DFT results

Q: What does MS2 give for A15 Nb3Au?
A: The compressional wave velocity v_p is 5.09 km/s, the S-wave velocity V_S is 2.49 km/s and the θ_Debye is 313 K.
Experimentally, it has a Debye temperature of 253 K (by calorimetry).

Task: estimate the r²SCAN+rVV10 result for corundum-type Ti2O3.
Answer: cell volume per atom 10.2 Å^3/atom
In the lab, it shows a volume of 10.44 Å³/atom (diffraction).

Task: estimate the r²SCANh result for C14 ScFe2.
Answer: enthalpy of formation -0.09 eV per atom

Q: What does GGA-PBEsol give for monoclinic Pb3Bi(PO4)3 [Cc]?
A: The computed VBM–CBM gap is 3.71 eV.